With DFT (r2SCAN), we obtain for a (112)-oriented surface of CaAl4 in I4/mmm a surface energy of 0.7 J/m2.
Calculations on CrV5F24 in P2 with r2SCAN+rVV10 (remark: the magnetic order is undecided) yield a largest atomic moment of 2.37 μB, a magnetisation of 0.00 T and a lead of parallel spins over the best other order of -7 meV per magnetic atom.
Calculations on Bi6CuZr6S19Cl5 in Pmn21 with r2SCAN+rVV10 yield a formation energy of -1.2 eV/atom.
Calculations on Sn7Ge9O24 in R3 with DD-r2SCANH with spin-orbit coupling yield a calculated band gap of 4.3 eV.
With DFT (r2SCAN), we obtain for barium metatantalate in P4/mmm a bulk modulus of 213 GPa.
With DFT (r2SCAN), we obtain for CsLa4As2Te3 in R-3m a formation energy of -1.8 eV/atom.
With r2SCAN+rVV10, we obtain for Ca4Al6O13 in I-43m (remark: or more) a hole mass in the lightest direction of 50.00 mₑ and a hole mass in the heaviest direction of 50 mₑ.
With DFT (r2SCAN), we obtain for NaPd2Si2 in I4/mmm a bulk modulus of 101 GPa.
With DFT (LDA), we obtain for ScTe2 in P-3m1 a shear modulus of 8 GPa and a Young's modulus of 23 GPa.
With DFT (r2SCAN), we obtain for Cu56Au12Si9 in R-3 a net magnetic moment of 0.0 μB/atom.
Calculations on Ag3Al2Si3BO12 in C2 with hybrid DFT (HSE06) yield a calculated band gap of 4.1 eV.
With r2SCAN+rVV10, we obtain for SrRhZn in P4/nmm a density of 6.49 g/cm³, an energy above competing phases of 76 meV/atom, a cohesive energy of 3.47 eV/atom and a states at Fermi level of 0.51 per eV per atom.
In the lab, BiSbO4 (C2/c) shows a volume of 12.86 Å³/atom (293 K, diffraction). Calculations on kyawthuite (bismuth antimonate) with DFT (r2SCAN) yield a volume of 13 Å³/atom.
Calculations on BiPdSe in P213 with DFT (r2SCAN) yield a formation energy of -0.4 eV/atom.
With DFT (r2SCAN), we obtain for NbRh5P in P4/mmm a volume of 14 Å³/atom.
With r2SCAN+rVV10, we obtain for GaAl6Sb7 in R3 a volume of 29 Å³/atom.